DFT results

TiAs2O6H2 (#147), cell parameters taken from TiAs2O6F2 | SCAN0 | calculated bandgap: 5.7 eV
CsClF6 (R-3m) | LDA | calculated bandgap: 3.1 eV
Sn3Ge3S3Te2Se (#8) | LDA | calculated bandgap: 0.4 eV
SrGa2S2Se2 (#66) | rev-vdW-DF2 | calculated bandgap: 2.1 eV
Ga3PAsSb (#8) | GW (G0W0 from HSE06) | calculated bandgap: 1.5 eV
CdSe (cadmium selenide) (#36) | TASK | calculated bandgap: 2.0 eV; vs measured: CdSe (P63mc): band gap 1.7 eV (300 K)
Ba3TiZr2O9 (#164) | revPBE0 | calculated bandgap: 4.9 eV
Li3Ga (#225), under biaxial strain of -3.6% in the (110) plane | HSEsol | calculated bandgap: 0.0 eV
Fe2PtPd (P4/mmm), +2.4% biaxial strain in the (001) plane, other dimensions held | PBEsol | calculated bandgap: 0.0 eV
BaY2O4 (barium yttrium oxide) (#63) | HSE12s | calculated bandgap: 4.7 eV
TlRhF6 (#148) | HSE06 | calculated bandgap: 2.9 eV
Pb7SnSe8 (Fm-3m) | HSE06 | calculated bandgap: 0.3 eV
MgHgZn3S3Te2 (#8) | HSE06 | calculated bandgap: 1.4 eV
HfPdAgZn (#216) | rMS-RPBEl | calculated bandgap: 0.0 eV
Al4Te4BrClI2 (#1) | SCAN0 | calculated bandgap: 3.5 eV
TeO3 (tellurium trioxide) (#167), -0.8% axial strain in the [0001] direction | GW (G0W0 from HSE06) | calculated bandgap: 4.0 eV; vs measured: unstrained TeO3 (VF3-type rhombohedral (phase I, beta-TeO3), R-3c): band gap 3.25 eV (powder)